## CdInAlO4 in #160
PBE results
mean atomic volume: 12.7 Å3/atom

## (110)-oriented SnS2 surface in #122, 8.1 Å thick film
MACE-MPA-0 (machine-learned potential) results
specific surface energy: 0.43 J m-2

## InSe in Pnnm
PBEsol results
heat of formation: -0.47 eV per atom
observed: InSe (phase not stated): formation enthalpy -0.6115 eV/atom (powder, 298.15 K, uncertainty 13 kJ/mol, auxiliary data not documented, oxygen combustion calorimetry)

## ordered GaSe0.5S0.5 in #8, two-dimensional crystal, 1L
PBE+D3(BJ) results
me*: 0.23 m0

## ordered In0.6Ga0.4P in #119
PBE+D3 results
orientationally averaged effective hole mass (harmonic average): 0.136 m0

## melonite (NiTe2), (10-10) surface plane, 10.0 Å thick film
LDA results
work function Φ: 4.92 eV
observed: NiTe2 (P-3m1): work function 4.5 eV (single crystal, (0001) face, 300 K, low-energy cutoff in two-photon photoemission)

## YNbO4 in #4
MACE-MPA-0 (machine-learned potential) results
mean atomic volume: 12.5 Å3/atom
observed: YNbO4 (C2/c): volume 12.36 Å³/atom (diffraction)

## LiCrO2 in #12, neutral chromium antisite on the lithium site, 32-atom cell, μi = μi(pure element)
WC results
remark: doubtful: it includes the strain energy of another functional's geometry
defect formation energy: 4.11 eV

## InAlNSb in #160
PBEsol results
remark: doubtful
density of electronic states g(E) within roughly 0.4 eV on either side of the Fermi level: 0.253 states/eV per atom

## tetragonal GeS2 in #122, neutral interstitial lithium atom, 30-atom cell, Ge-rich growth conditions
PBE+D3 results
remark: doubtful: it includes the strain energy of another functional's geometry
defect formation energy: -0.82 eV

## (110)-oriented zinc-blende Si0.5Ge0.5 surface, 9.9 Å thick hydrogen-passivated film
RPBE results
electron affinity (EA): 3.33 eV

## ordered Al0.8In0.2As0.6Sb0.4 in #8
PET-MAD-S 1.6 (machine-learned potential) results
polycrystalline P-wave velocity: 4.787 km s⁻¹
polycrystalline transverse sound velocity: 2.690 km s⁻¹
Debye temperature ΘD from the average sound velocity: 298.8 K

## (010)-oriented ZrTi2FeNi2 surface in #11, 6.2 Å thick film
MACE-MPA-0 (machine-learned potential) results
remark: doubtful
specific surface energy: 1.94 J m-2

## (110)-oriented Ca3BN3 surface in #123, 12.5 Å thick film
HSE06@PBE results
electron affinity (EA): 1.73 eV

## Cd3Br2Cl4 in #2
LDA results
mean atomic volume: 23.6 Å3/atom

## Ge2Si3C3Sn2 in #160, indium substituting for germanium (site 2 of 2), doped with 25% indium
r2SCAN results
density of electronic states g(E) within roughly 0.4 eV on either side of the Fermi level: 0.100 states/eV per atom

## (100)-oriented monoclinic GaAlO3 surface, 11.9 Å thick film
HSE06@PBE results
calculated Eg: 4.83 eV
observed: GaAlO3 (alloy, R-3c): band gap 6.45 eV (film, XPS energy-loss onset)

## (100)-oriented HfO2 surface in #137, 7.2 Å thick film
PBE results
specific surface energy: 0.94 J m-2

## RuFe2 in #69
PET-OMat-S (machine-learned potential) results
isotropic shear modulus μ (Hill approximation): 71.04 GPa
Hill-averaged Young's modulus: 186.9 GPa

## TiSiC2 in P63mc, (11-20) surface, 6.4 Å film
PBEsol results
average distance from each atom to its closest neighbor: 1.871 Å
vertical distance between the film's topmost and bottommost nuclei: 5.059 Å
closest atom–atom distance: 1.804 Å

## beta-ZrNCl, neutral zirconium vacancy, supercell size: 24 atoms
SCAN results
total magnetic moment per cell: 4 μ_B
largest atomic spin magnetic moment: 0.560 μ_B

## HfSnS4 in #156
rev-vdW-DF2 results
calculated maximum gap around the Fermi energy: 1.050 eV
calculated occupied-unoccupied gap: 1.050 eV

## Lu2S3 in #167
PET-OMat-S (machine-learned potential) results
heat of formation: -2.06 eV per atom

## S phase (MgCuAl2), iron substituting for copper, 1/8 substitution
PBEsol results
substitution energy: 0.34 eV